Experiment gives Si0.5Ge0.5 (diamond-type random alloy, Fd-3m) a highest zone-centre phonon of 490 cm⁻¹ (film, 300 K, Raman scattering). Within GFN1-xTB (tight binding), tetragonal SiGe in I-4m2 (under uniaxial strain of +3% in the [110] direction) (remark: without LO-TO splitting) is found to have a highest zone-center phonon frequency of 425 cm-1.
Within MACE-MPA-0 (machine-learned potential), tetragonal MnPdPtCo in P4mm (remark: doubtful: it relaxed to a cell whose proportions differ from the given one's by over 8%; without LO-TO splitting) is found to have a highest zone-center phonon frequency of 210 cm-1.
Within SevenNet-0 (machine-learned potential), orthorhombic Pb2AsVO6 in Pmm2 (remark: doubtful: it relaxed to a cell whose proportions differ from the given one's by over 8%; without LO-TO splitting) is found to have a highest zone-center phonon frequency of 827 cm-1.
orthorhombic Hf2SiGeTe8 in Pmmm was studied in PET-OMat-S (machine-learned potential) (remark: without LO-TO splitting), where its highest zone-center phonon frequency equals 256 cm-1.
orthorhombic Al2GeO5 in Pnma was studied in rigid-ion Morse (force field) (remark: without LO-TO splitting), where its highest zone-center phonon frequency equals 988 cm-1.
In the lab, unstrained HfO2 (P21/c) shows a highest zone-centre phonon of 773 cm⁻¹ (Raman scattering). HfO2 in I41/amd (on the lattice of TiO2) was studied in DFT-PBE (remark: without LO-TO splitting), where its highest zone-center phonon frequency equals 862 cm-1.
monoclinic MgCd2BeTe4 in Cm was studied in MACE-MPA-0+D3(BJ) (machine-learned potential) (remark: without LO-TO splitting), where its highest zone-center phonon frequency equals 456 cm-1.
Within SevenNet-l3i5 (machine-learned potential), rock-salt GdN (at 4 GPa) (remark: without LO-TO splitting) is found to have a highest zone-center phonon frequency of 225 cm-1.
Within DFT-PBE, cubic AuScAg2 in Fm-3m (lattice fixed to that of AuScZn2) (remark: without LO-TO splitting) is found to have a highest zone-center phonon frequency of 236 cm-1.
trigonal MoSnSi in P3212 (-3% biaxial strain parallel to (0001)) was studied in DFT-PBEsol (remark: without LO-TO splitting), where its highest zone-center phonon frequency equals 346 cm-1.
Within PET-MAD-S 1.6 (machine-learned potential), orthorhombic NbTiO4 in Pmn21 (remark: without LO-TO splitting) is found to have a highest zone-center phonon frequency of 684 cm-1.
trigonal NbMoN2 in P3m1 was studied in PET-OMat-S (machine-learned potential) (remark: without LO-TO splitting), where its highest zone-center phonon frequency equals 623 cm-1.
Within r2SCAN+rVV10, trigonal HfZrS2Se2 in P-3m1 (under uniaxial strain of +3% in the [1-100] direction) (remark: without LO-TO splitting) is found to have a highest zone-center phonon frequency of 324 cm-1.
Within RPBE, tetragonal CaHCl in P4/nmm (lattice fixed to that of SrHCl) (remark: without LO-TO splitting) is found to have a highest zone-center phonon frequency of 898 cm-1.
When NaCl (Fm-3m) is measured, the highest zone-centre phonon is 164 cm⁻¹ (film, far-infrared transmission). rock-salt NaCl in Fm-3m was studied in DFT-PBEsol (remark: without LO-TO splitting), where its highest zone-center phonon frequency equals 171 cm-1.
hexagonal Hf2S in P63/mmc was studied in PET-MAD-S 1.6 (machine-learned potential) (remark: without LO-TO splitting), where its highest zone-center phonon frequency equals 312 cm-1.
When YTaO4 (M fergusonite (monoclinic)) is measured, the highest zone-centre phonon is 825 cm⁻¹ (Raman-active modes only, Raman spectroscopy). orthorhombic YTaO4 in Pbcn was studied in MACE-MPA-0 (machine-learned potential) (remark: without LO-TO splitting), where its highest zone-center phonon frequency equals 813 cm-1.
monoclinic LuGa2AlO6 in Cm was studied in SevenNet-l3i5 (machine-learned potential) (remark: without LO-TO splitting), where its highest zone-center phonon frequency equals 768 cm-1.
Measurements on KF (Fm-3m) find a highest zone-centre phonon of 185.8 cm⁻¹. cubic KF in Fm-3m was studied in DFT-r2SCAN (remark: without LO-TO splitting), where its highest zone-center phonon frequency equals 197 cm-1.
Measurements on unstrained HfS2 (1T, P-3m1) find a highest zone-centre phonon of 337.4 cm⁻¹ (single crystal, 300 K, Raman scattering). 1T-HfS2 (shear strain of +0.75% between the [1-100] and [0001] directions) was studied in PBE+D3(BJ) (remark: without LO-TO splitting), where its highest zone-center phonon frequency equals 333 cm-1.
monoclinic Sc3InN4 in C2/m (at 3 GPa) was studied in DFT-PBE (remark: without LO-TO splitting), where its highest zone-center phonon frequency equals 607 cm-1.
Within DFT-PBE, tetragonal Rb2ClBr in P4/mmm (-1.5% biaxial strain parallel to (001)) (remark: without LO-TO splitting) is found to have a highest zone-center phonon frequency of 123 cm-1.
GaInPSb in Pmm2 (-1% biaxial strain in the (001) plane) was studied in DFT-PBE (remark: without LO-TO splitting), where its highest zone-center phonon frequency equals 293 cm-1.
Within CHGNet 0.3.0 (machine-learned potential), TaOS in Cmmm (remark: without LO-TO splitting) is found to have a highest zone-center phonon frequency of 544 cm-1.